First-principles data

| Formula | Space group | System | Theory | Mean atomic volume [Å³ per atom] | measured |
|---|---|---|---|---|---|
| NbRu5 | Cmmm, #65 | - | BEEF-vdW | 14.6 | - |
| Al2PSb | P-4m2, #115 | (110) plane strained biaxially by -1% | optPBE-vdW | 25.1 | - |
| Cd3Mg2S2Se3 | R3m, #160 | - | PET-OMAD-S (machine-learned potential) | 25.9 | - |
| Pb5Sn3 | P-43m, #215 | - | SCAN | 38.2 | - |
| Al2CaZn2 | I4/mmm, #139 | - | r²SCAN+rVV10 | 18.8 | - |
| C2PTa3 | P63/mmc, #194 | - | HSE | 12.4 | - |
| AlCuSn | Ima2, #46 | - | OFR2 | 17.1 | - |
| AsCdP | C2, #5 | - | GGA-PBEsol | 23.0 | - |
| La2YF3At6 | Cm | - | HSE06+D3(BJ) | 30.1 | - |
| CaCd2Sb2 | C2/m, #12 | - | PET-OMAD-S (machine-learned potential) | 27.8 | CaCd2Sb2 (P-3m1): volume = 28.44 Å³/atom (diffraction) |
| BeBrI3Zn | P1, #1 | - | rVV10 | 34.3 | - |
| Rh2TaW5 | P-4m2, #115 | - | rVV10 | 16.3 | - |
| 1T-niobium diselenide | - | - | optPBE-vdW | 23.0 | NbSe2 (P-6m2): volume = 21.56 Å³/atom (diffraction) |
| Ag2BaSrZn2 | P-3m1, #164 | - | GGA-PBEsol | 26.2 | - |
| AuCuSn | P4/nmm, #129 | - | BEEF-vdW | 20.9 | - |
| Ag2AuIn | P4/mmm, #123 | - | GGA-PBEsol | 17.8 | - |
| Ba2CuO3 | Immm | - | MACE-MPA-0 (machine-learned potential) | 17.5 | - |
| BiNaO6Sc2 | R3, #146 | - | SevenNet-0 (machine-learned potential) | 13.2 | - |
| Au3Ti | I4/mmm, #139 | - | MACE-MPA-0 (machine-learned potential) | 17.4 | - |
| KMgSb | P4/nmm | - | GGA-PBEsol | 30.9 | volume = 31.65 Å³/atom (diffraction) |
| Zr2Ti2GeSi | P4mm | -1% biaxial strain in the (001) plane | rVV10 | 17.9 | - |
| Bi2OS2 | P4/nmm, #129 | (110) plane strained biaxially by -1.5% | MACE-MPA-0+D3(BJ) (machine-learned potential) | 21.0 | - |
| La2MgY | P4mm, #99 | (001) plane strained biaxially by -1.6% | GGA-PBEsol | 30.4 | - |
| CsCl-type ruthenium monosilicide | Pm-3m, #221 | -1.2% uniaxial strain parallel to [111] | HSE | 12.2 | - |
| gallium antimonide | - | - | AFQMC | 28.1 | - |
| BN | P-6m2 | -4.5% uniaxial strain along [1-100] | rVV10 | 8.8 | unstrained BN (F-43m): volume = 5.91 Å³/atom (diffraction) |
| chalcopyrite silver aluminum sulfide | - | -1% uniaxial strain parallel to [001] | PET-OMAD-S (machine-learned potential) | 20.6 | unstrained AgAlS2 (I-42d): volume = 20.80 Å³/atom (diffraction) |
| AgVZr | P4/nmm, #129 | under 5 GPa | PET-OMat-S (machine-learned potential) | 17.3 | - |
| O5Sb2Sr2 | C2/m, #12 | - | HISS | 18.9 | - |
| InGaZnO4 | R3m | at 2.5 GPa | r²SCAN+D3(BJ)-ATM | 11.4 | - |
| AgAl2CuSe4 | I-42m, #121 | - | HSE | 23.2 | - |
| AlGaIn2PSb3 | Pm, #6 | - | r²SCAN | 29.8 | - |